Simulation summary

compound & space group & case & method & remark & volume per atom [Å³ per atom] & measured \\
\hline
Sc2Bi2TeSe & P4mm, #99 & -1% (100) biaxial strain & hybrid DFT (HSE06) & - & 26 & - \\
C2HgN2Te2 & C2/m, #12 & - & rev-vdW-DF2 & - & 25 & - \\
Sc4As3S & Cmmm, #65 & - & SevenNet-l3i5 (machine-learned potential) & - & 20 & - \\
InMgSb & R3m, #160 & -2.4% (0001) biaxial strain & DFT (r2SCAN) & - & 27 & - \\
zinc telluride & Pnma, #62 & at 1 gigapascals & DFT (r2SCAN) & - & 29 & ZnTe (F-43m) at ambient pressure: volume = 28.08 Å³/atom (diffraction) \\
C13H6Cl2N3O2 & P21/c & -3% biaxial strain in the (001) plane & r²SCAN+rVV10 & - & 11 & unstrained C13H6Cl2N3O2 (P21/c): volume = 12.42 Å³/atom (293 K, diffraction) \\
Ta8CoPd3 & P4/mmm, #123 & - & EAM (force field) & doubtful: it relaxed to a cell whose proportions differ from the given one's by over 8% & 16 & - \\
Na2CuSnCl6 & R3, #146 & at 0.5 gigapascals & DFT (r2SCAN) & - & 23 & - \\
HfZr2Co9 & R-3m, #166 & +1% (0001) biaxial strain & DFT (PBEsol) & - & 13 & - \\
BaFePtO6 & P-31c & spins alternating (0001) planes & DFT (PBEsol) & doubtful & 14 & - \\
NbMoS4 & R3m, #160 & - & GFN1-xTB (tight binding) & doubtful: it relaxed to a cell whose proportions differ from the given one's by over 8% & 17 & - \\
Cd2AuZn3 & R-3m, #166 & +2% (0001) biaxial strain & DFT (r2SCAN) & - & 18 & - \\
In5Al3P4Sb4 & R3m, #160 & +1.6% (0001) biaxial strain & hybrid DFT (HSE06) & - & 29 & - \\
SnAs4Se7 & P-3m1, #164 & - & rev-vdW-DF2 & - & 24 & - \\
VPdAu6 & C2/m & - & SevenNet-l3i5 (machine-learned potential) & - & 17 & - \\
RhSi4O10 & P4/ncc & - & BEEF-vdW & - & 15 & - \\
ScMn2 & Fd-3m & - & vdW-DF-cx & - & 13 & - \\
Ba2IrRhAs2F2 & P-4m2, #115 & - & PET-MAD-S 1.6 (machine-learned potential) & - & 21 & - \\
CaZnPH & R-3m, #166 & - & DFT (r2SCAN) & - & 17 & - \\
titanium sesquisulfide & R-3, #148 & -1.5% uniaxial strain parallel to [11-20] & GFN1-xTB (tight binding) & doubtful: it relaxed to a cell whose proportions differ from the given one's by over 8% & 18 & - \\
Sr4Ni3PdIn4 & Pm, #6 & +1% (010) biaxial strain & DFT (PBEsol) & - & 23 & - \\
tetragonal chromium monoboride & - & - & DFT (r2SCAN) & - & 8 & CrB (Cmcm): volume = 8.50 Å³/atom (diffraction) \\
RbTaI6 & C2/m, #12 & - & r²SCAN+D3(BJ) & - & 43 & - \\
Pt4SiGe3 & Pm, #6 & +1% (100) biaxial strain & DFT (r2SCAN) & - & 16 & - \\
MgZn6S6Se & R3m & at 1 GPa & DFT (PBEsol) & - & 20 & - \\
Ti3HfCN3 & P4/mmm, #123 & +4.5% uniaxial strain parallel to [110] & hybrid DFT (HSE06) & - & 10 & - \\
In2AsP & P4/mmm, #123 & - & BEEF-vdW & - & 23 & - \\
Mn4ZnGaN2 & P-6m2 & - & PET-OMat-S (machine-learned potential) & - & 11 & - \\
IrGe & Pnma, #62 & - & HSEsol & - & 15 & volume = 15.37 Å³/atom (diffraction) \\
ScInS2 & R3m & at 1 GPa & SevenNet-l3i5 (machine-learned potential) & - & 22 & - \\
C22H19NOSe & P1, #1 & at 3 gigapascals & r²SCAN+D3(BJ) & - & 9 & C22H19NOSe (P1) at ambient pressure: volume = 10.32 Å³/atom (100 K, diffraction) \\
Mg4MnCd3S4Te4 & Cm, #8 & +3% uniaxial strain parallel to [010] & DFT (PBEsol) & - & 28 & - \\